First-principles data

compound; space group; case; functional; volume [Å³ per atom]; measured
CoCdZn₄O₆; R3, No. 146; -; WC; 12.3; -
Rb₂PdC₂; P3̄m1, No. 164; -; r2SCAN; 26.5; volume 26.30 Å³/atom (diffraction)
anatase TiO2; I41/amd; -; vdW-DF2; 12.2; volume 12.01 Å³/atom (diffraction)
TiLi₂Al; Fm3̄m, No. 225; -; PBEsol; 14.5; -
W4S3Se4Te; P3m1; -; optB88-vdW; 20.9; -
TaBSi₂; P3m1, No. 156; -; rSCAN; 13.7; -
Ti2CN; P4/mmm; at 6 GPa; LAK; 9.9; -
indium monotelluride; R3m, No. 160; -; PBE+D3(BJ); 35.2; InTe (Fm-3m): volume 29.22 Å³/atom (diffraction)
Sb₂SSeTe; R3m, No. 160; -; PET-MAD-S 1.6+D3(BJ) (machine-learned potential); 27.9; -
ordered Ga₀.₈Al₀.₂As₀.₈Sb₀.₂; Imm2, No. 44; -3.6% [001] uniaxial strain; PET-MAD-S 1.6 (machine-learned potential); 23.7; -
TaW₂MoN₄; Amm2, No. 38; -; PET-OMat-S (machine-learned potential); 10.5; -
beta-scandium; -; -; MACE-MPA-0 (machine-learned potential); 24.5; Sc (P63/mmc): volume 24.97 Å³/atom (diffraction)
Si₈GeCSn₆; Cm, No. 8; +0.8% [001] uniaxial strain; PBE; 24.4; -
Ru2NiAl; Fm-3m; at 4 GPa; SevenNet-l3i5 (machine-learned potential); 12.8; -
AlN; F-43m; -0.8% biaxial strain in the (110) plane; PET-OMAD-S (machine-learned potential); 10.4; unstrained AlN (P63mc): volume 10.43 Å³/atom (diffraction)
CoSb₆Te₂; P6̄2m, No. 189; 2 GPa; LDA; 24.3; -
GeSi₅; C2/m, No. 12; +1% [010] uniaxial strain; Tersoff (force field); 20.5; -
GaAlSe₃; R3̄, No. 148; -; r2SCAN; 21.1; -
Cd2ZnN2; I4/mmm; -1.5% uniaxial strain along [110]; PET-OMAD-S (machine-learned potential); 14.3; -
silver(I,III) oxide; P4₂/mmc, No. 131; ε_biax = -1.6% in the (001) plane; PET-OMAD-S (machine-learned potential); 14.0; unstrained AgO (C2/c): volume 13.33 Å³/atom (diffraction)
β1-trinickel silicide; -; ε_biax = +3.6% in the (111) plane; GFN1-xTB (tight binding); 13.1; -
GaCu₂; I4/mmm, No. 139; -; r2SCAN+rVV10; 12.4; -
ZrMo₃Te₈; Pm, No. 6; -; rVV10; 27.2; -
AgFeSnO₄; Pmc2₁, No. 26; -; PBE+U; 12.1; -
trigonal tellurium; -; -; PBE; 34.6; volume 33.94 Å³/atom (diffraction)
KBiHfTiO₆; F4̄3m, No. 216; -; r2SCAN; 12.7; -
chalcopyrite copper gallium diselenide; -; -; PBE; 22.6; volume 21.76 Å³/atom (293 K, diffraction)
Li₄MgGeO₄; C2/m, No. 12; -; PBEsol; 9.3; -
ordered Mg₀.₅Cd₀.₅In₂Se₄; F4̄3m, No. 216; -; PBE; 27.3; -
CuMnSe₂; R3̄m, No. 166; -; PBE; 18.1; -
GeSi₃C₃Sn; P3m1, No. 156; -; rev-vdW-DF2; 14.2; -
zinc telluride; F4̄3m, No. 216; +1.5% [110] uniaxial strain; PBE; 29.7; unstrained ZnTe (F-43m): volume 28.08 Å³/atom (diffraction)